Calculated properties

[r²SCAN+rVV10] NiTa2Se4 (P-3m1): calculated energy band gap = 0.00 eV
[r²SCAN+rVV10] AgAuF6 (Ia-3): calculated energy band gap = 1.16 eV
[r²SCAN+rVV10] trigonal HgO6Sb2 (P-31m, No. 162): calculated energy band gap = 1.16 eV
[hybrid DFT (HSE06)] rhombohedral La3O6Sc (R3, No. 146): calculated energy band gap = 5.50 eV
[hybrid DFT (HSE06)] orthorhombic Bi2K3La (Ibam, No. 72): calculated energy band gap = 1.09 eV
[DFT (r2SCAN)] Mn2Ru(CN)6 (P-31m): calculated energy band gap = 3.10 eV
[r²SCAN+U] monoclinic MnO6Pb2Si (C2/c, No. 15): calculated energy band gap = 2.16 eV
[DD-r²SCANH with spin-orbit coupling] monoclinic CClLaN2 (P21/m, No. 11): calculated energy band gap = 5.48 eV
[DFT (r2SCAN)] triclinic N6PSi2Ta (P-1, No. 2): calculated energy band gap = 1.97 eV
[HSE06+D3] monoclinic AuClS (P21/m, No. 11): calculated energy band gap = 0.90 eV
[hybrid DFT (HSE06)] Cu3PO4 (R3c): calculated energy band gap = 2.60 eV
[r²SCAN+D4] monoclinic Cl6O2S2 (C2/m, No. 12): calculated energy band gap = 3.02 eV
[hybrid DFT (HSE06)] orthorhombic F3Li2Na (Cmc21, No. 36): calculated energy band gap = 8.78 eV
[DD-RSH-CAM with spin-orbit coupling] cubic Br6K2Te: calculated energy band gap = 3.14 eV; vs expt.: Br6K2Te (P21/c): optical gap = 2.17 eV (optical)
[r²SCAN+U] tetragonal AlCrMgO4 (P4122, No. 91): calculated energy band gap = 4.04 eV
[GW (G₀W₀@r²SCAN)] HgCl (I4/mmm), start: r²SCAN: calculated energy band gap = 3.98 eV; vs expt.: band gap = 3.5 eV